Simulation summary

Q: What does PBEsol give for hexagonal WTaN$_2$ (space group P$\bar{6}$m2, no. 187) (-1.2% biaxial strain parallel to (0001))?
A: The volume is 10 Å³/atom.

Task: estimate the PBEsol result for orthorhombic Al$_3$ScN$_4$ (space group Amm2, no. 38) (Amm2-type ordering).
Answer: median energy of the optical transitions 6.907 eV

Task: estimate the rVV10 result for triclinic C$_{26}$H$_{17}$F$_2$NO$_4$ (space group P$\bar{1}$, no. 2) (under 4 GPa pressure).
Answer: volume 8 Å³/atom
In the lab, C26H17F2NO4 (P-1) at ambient pressure shows a volume of 10.11 Å³/atom (173 K, diffraction).

Q: What does PBEsol give for W2B (space group I4/mcm) (-2.25% uniaxial strain along [001])?
A: The volume is 12 Å³/atom.
In experiments on unstrained W2B (I4/mcm), the volume is 12.26 Å³/atom (diffraction).

Task: estimate the TPSS result for trigonal TaHf$_3$Se$_8$ (space group P$\bar{3}$m1, no. 164).
Answer: density of states within about 0.4 eV of the Fermi level 0.247 states/eV per atom

Task: estimate the PBEsol result for orthorhombic WTi$_3$N$_6$ (space group Cmc2$_1$, no. 36) (constrained to the Zr$_3$WN$_6$ lattice).
Answer: mean electron mass 1.15 m_e

Q: What does SevenNet-l3i5 (machine-learned potential) give for rhombohedral AlCdPTe (space group R3m, no. 160)?
A: The lowest optical phonon at the zone centre (negative if imaginary) is 64.27 cm⁻¹.

Q: What does PBEsol give for β-MoB (space group Cmcm, no. 63) (under uniaxial strain of +0.8% in the [010] direction)?
A: The volume is 10 Å³/atom.
Experimentally, unstrained MoB (I41/amd) has a volume of 10.23 Å³/atom (diffraction).

Q: What does MS1 give for Ti5SnSi2 (space group I4/mcm)?
A: The density of states within about 0.4 eV of the Fermi level is 1.099 states/eV per atom.

Q: What does PBEsol give for monoclinic Ag$_3$Au$_2$Ni$_4$ (space group C2/m, no. 12)?
A: The lowest optical phonon at the zone centre (negative if imaginary) is 64.64 cm⁻¹.

Q: What does PET-OMAD-S (machine-learned potential) give for orthorhombic ZnCdMgSe$_3$ (space group Imm2, no. 44)?
A: The shear modulus (Hill average) is 17.40 GPa, the Young's modulus (Hill average) is 47.01 GPa, the Poisson's ratio (Hill average) is 0.351, the longitudinal speed of sound in a polycrystal is 3.985 km/s, the transverse speed of sound in a polycrystal is 1.910 km/s and the elastic Debye temperature is 217.3 K.

Task: estimate the LDA result for Au5Zn3 (space group P4/mmm) (at 20 GPa).
Answer: calculated band gap 0.0 eV

Task: estimate the WC result for Pb3SnSeSTe2 (space group Cm) (remark: doubtful: it includes the strain energy of another functional's geometry).
Answer: energy relative to the Pm order with 40% unlike pairs -3.295 meV/atom

Task: estimate the DD-r²SCANH result for monoclinic Ta$_2$O$_5$ (space group C2/m, no. 12) (under uniaxial strain of +2.4% in the [100] direction).
Answer: calculated smallest direct gap 5.972 eV
Experiment gives unstrained Ta2O5 (Amm2) a band gap of 4.0 eV (powder, diffuse reflectance).

Task: estimate the r2SCAN result for U3Si2C2 (space group I4/mmm).
Answer: calculated band gap 0.0 eV

Task: estimate the r2SCAN result for Sc3NiZn2 (space group P4/mmm).
Answer: volume 18 Å³/atom

Q: What does MACE-MPA-0 (machine-learned potential) give for tetragonal ordered Ti4Mo0.5W0.5Ir3 (space group I4/mmm)?
A: The lowest optical phonon at the zone centre (negative if imaginary) is 42.80 cm⁻¹.

Task: estimate the optB88-vdW result for cubic CdZnAg$_4$O$_8$ (space group F$\bar{4}$3m, no. 216) (remark: doubtful: the cells may be in different spin or electronic states, so their differences needn't come from the stated change).
Answer: density of states within about 0.4 eV of the Fermi level 0.948 states/eV per atom

Task: estimate the MACE-MPA-0 (machine-learned potential) result for B3 TiN.
Answer: volume 12 Å³/atom
In the lab, TiN (Fm-3m) shows a volume of 9.51 Å³/atom (diffraction).

Q: What does HSE06 give for tetragonal Pd$_3$ScIn$_2$ (space group P4/mmm, no. 123)?
A: The density of states within about 0.2 eV of the Fermi level is 0.298 states/eV per atom.

Task: estimate the MS2 result for LuAl2CNO (space group R-3m) (remark: doubtful: it includes the strain energy of another functional's geometry).
Answer: energy of formation -1.7 eV/atom

Task: estimate the PBEsol result for cubic Pt$_3$Co (space group Pm$\bar{3}$m, no. 221) (+2% biaxial strain parallel to (110)).
Answer: density 18.61 g/cm³, mean distance to the nearest neighbour 2.667 Å, shortest distance from Co to its first shell of neighbours 2.667 Å, longest distance from Co to its first shell of neighbours 2.760 Å and strain normal to the (110) plane -1.457 %

Task: estimate the r2SCAN result for monoclinic Hg$_2$Cd$_3$Se$_3$TeS (space group Cm, no. 8).
Answer: energy of formation -0.5 eV/atom

Q: What does PBEsol give for α-GaF$_3$ (remark: doubtful)?
A: The hole mass (harmonic mean over directions) is 5.903 m_e.